DFT results

## Sr3Al2Ge4 (C2/m, No. 12)
r2SCAN meta-GGA results
per-atom electron population of the occupied Al(3p) states: 2.1
aluminum 3p band centre (filled states only, Fermi level at zero): -4.42 eV
per-atom electron population of the occupied Ge(4s) states: 1.5
germanium 4s band centre (filled states only, Fermi level at zero): -8.63 eV
per-atom electron population of the occupied Ge(4p) states: 3.5
germanium 4p band centre (filled states only, Fermi level at zero): -2.63 eV

## La2Se3 (R-3c)
r²SCAN+rVV10 shifted to the HSE06 gap results
refractive index for 589 nm light polarised normal to the c axis: 2.64
refractive index n in the crystallographic c direction at λ = 589 nm: 2.59

## Tl2MgSnS4 (I-42m, No. 121)
r²SCAN+rVV10 results
effective hole mass parallel to the ab plane: 0.42 m0
hole effective mass along c: 3.3 m0

## Sr2Ni2In (Immm, No. 71)
r2SCAN meta-GGA results
site-resolved magnetic moment (Ni): 0.07 Bohr magnetons

## Mn3CoP2 (Pmc2_1, No. 26)
r2SCAN meta-GGA results
d(log moment)/d(log volume): 0.81
bulk modulus −V(∂P/∂V): 164 GPa

## Pd4GaBi (Pmna, No. 53)
r2SCAN meta-GGA results
heat of formation: -0.36 eV/atom

## MnTiSe3 (P2_1/m, No. 11)
r²SCAN+rVV10 shifted to the HSE06 gap results
n(589 nm) at 24° from c: 3.66
nb(589 nm): 4.35
n(589 nm) at 11° from the a axis: 4.59

## KNiFeF6 (P312)
r²SCAN+U results
distance between the nearest iron and fluorine atoms: 1.95 angstrom
distance between the nearest nickel and fluorine atoms: 2.01 angstrom
distance between the nearest potassium and fluorine atoms: 2.66 angstrom

## CsK(H6TeO6)(SO4) (P2_1/c, No. 14)
r2SCAN meta-GGA results
distance between the nearest hydrogen and oxygen atoms: 0.99 angstrom
distance between the nearest sulfur and oxygen atoms: 1.48 angstrom
distance between the nearest tellurium and oxygen atoms: 1.92 angstrom
distance between the nearest potassium and oxygen atoms: 2.69 angstrom
distance between the nearest cesium and oxygen atoms: 3.05 angstrom

## CuAuSn6 (C2/m)
r2SCAN meta-GGA results
ρ × λ (worst axis): 23.3 ×10⁻¹⁶ Ω m²

## BaMn2TiSi2O10 (P2_1/m, No. 11)
HSE06 hybrid DFT results
calculated minimum vertical gap between the valence and conduction bands: 1.79 eV

## GeNb2O6 (R3m, No. 160)
r2SCAN meta-GGA results
density of states effective mass for electrons: 12 m0
Nc at 300 K: 1e+21 cm^-3
energy separation between the two lowest conduction bands: 0.42 eV
hole effective mass: 7.3 m0
effective hole mass for density of states calculations: 16 m0
effective density of states for holes at T = 300 K: 1.6e+21 cm^-3

## LiAmF4 (I4_1/a, No. 88)
r2SCAN meta-GGA results
modulus of the Am atomic spin moment with SO coupling: 5.30 Bohr magnetons

## Th3As4 (I-43d)
HSE06 hybrid DFT results
calculated minimum vertical gap between the valence and conduction bands: 0.74 eV
calculated band gap with SOC: 0.43 eV
calculated lowest direct energy gap with spin–orbit effects: 0.65 eV
measured: band gap 0.43 eV (experimental value quoted from the Gmelin handbook)

## ErPa4O10 (I4/m, No. 87)
HSE06 hybrid DFT results
remark: 4f levels left out
calculated electronic band gap: 0.28 eV

## NbSeS (R3m, No. 160)
r²SCAN+rVV10 results
in-plane (ab) electron effective mass: 2.4 m0
electron effective mass along c: 40 m0

## PtInGa (Pnma, No. 62)
r2SCAN meta-GGA results
partial DOS of Pt 5d states at EF per eV and Pt atom: 0.23
partial DOS of In 5s states at EF per eV and In atom: 0.065
partial DOS of In 5p states at EF per eV and In atom: 0.31
partial DOS of Ga 4s states at EF per eV and Ga atom: 0.079
partial DOS of Ga 4p states at EF per eV and Ga atom: 0.37

## La2NiPt3Ga4 (P-4m2)
r2SCAN meta-GGA results
plasma energy ħω_p: 4.12 eV
rms Fermi velocity ⟨v_F²⟩^(1/2): 4.26 ×10⁵ m/s
interconnect figure of merit ρλ: 13.2 ×10⁻¹⁶ Ω m²
min. plasma freq.: 2.34 eV
maximum plasma frequency: 4.77 eV
product of bulk resistivity and mean free path (ρ0λ) along the optimal axis: 9.93 ×10⁻¹⁶ Ω m²

## Sr2CoWO6 (C2/m, No. 12)
r²SCAN+U results
Co quadrupolar coupling magnitude: 105 MHz
highest zero-field quadrupole resonance frequency of the Co nuclei: 22.5 MHz
EFG tensor eigenvalue Vzz for W: 2.55 ×10²¹ V/m²
EFG asymmetry parameter η at the W site: 0.50

## Cd3NpO6 (R-3, No. 148)
r2SCAN meta-GGA results
heat of formation: -1.99 eV/atom

## Ba2SiS8O28 (P2_1/c, No. 14)
r²SCAN shifted to the HSE06 gap results
n(0): 1.54
high-frequency relative permittivity: 2.36
n(589 nm): 1.55
long-wavelength Δn: 0.005
589 nm birefringence: 0.005
Abbe's number: 76

## BaZn3 (Pmmn, No. 59)
r2SCAN meta-GGA results
G-modulus: 18.2 GPa
E: 47.5 GPa
Poisson's ratio σ: 0.30
volumetric mass density: 5.69 g/cm³
bulk modulus −V(∂P/∂V): 39.8 GPa
Ranganathan–Ostoja-Starzewski anisotropy index: 0.97

## La4IrAsSe2 (P2/m)
r²SCAN+rVV10 results
optical reflectivity R at 450 nm: 37 %
optical reflectivity R at 550 nm: 34 %
optical reflectivity R at 633 nm: 30 %
optical reflectivity R at 650 nm: 29 %

## Zr5Si3Sb (P6_3/mcm, No. 193)
r2SCAN meta-GGA results
per-atom electron population of the occupied Sb(5p) states: 3.4
antimony 5p band centre (filled states only, Fermi level at zero): -4.00 eV